Crystal; Symmetry; Case; Theory; Remark; net magnetic moment μ [μ_B/atom]; experiment
Gd2PbGe2; P4/mbm; -; PBE+U; -; 0.00; -
OsFeNi6; C2/m; -1.5% biaxial strain in the (001) plane; PBE; -; 0.56; -
WMoCrN3; R32; -; BLYP; -; 0.26; -
Fe4 La1 Si4 Ti1; No. 12; -; PBE; -; 0.05; -
Cs1 Ni1 O8 Si3; No. 5; -; PBE+U; -; 0.00; -
pyrite cobalt disulphide; -; -; r2SCAN; -; 0.33; saturation moment per atom 0.283 μB (pyrite)
O8 Ti3 V1; No. 8; -1% equibiaxial strain in (001); PBEsol; -; 0.08; -
Ba1 O6 Ru2 Sr1; No. 225; under 8 GPa; AM05; -; 0.21; -
Ba2 Nb1 O6 Ru1; No. 123; -; PBE; -; 0.13; -
Ni1 Pt1; No. 166; -; SCAN; -; 0.58; Ni0.5Pt0.5 (alloy, Fm-3m): saturation moment per atom 0.22 μB (average moment per atom)
Co5 Fe3; No. 25; -0.8% equibiaxial strain in (010); PBEsol; doubtful; 0.80; -
Gd1 Li1 O8 Pt6; No. 200; -; PBE+U; -; 0.44; -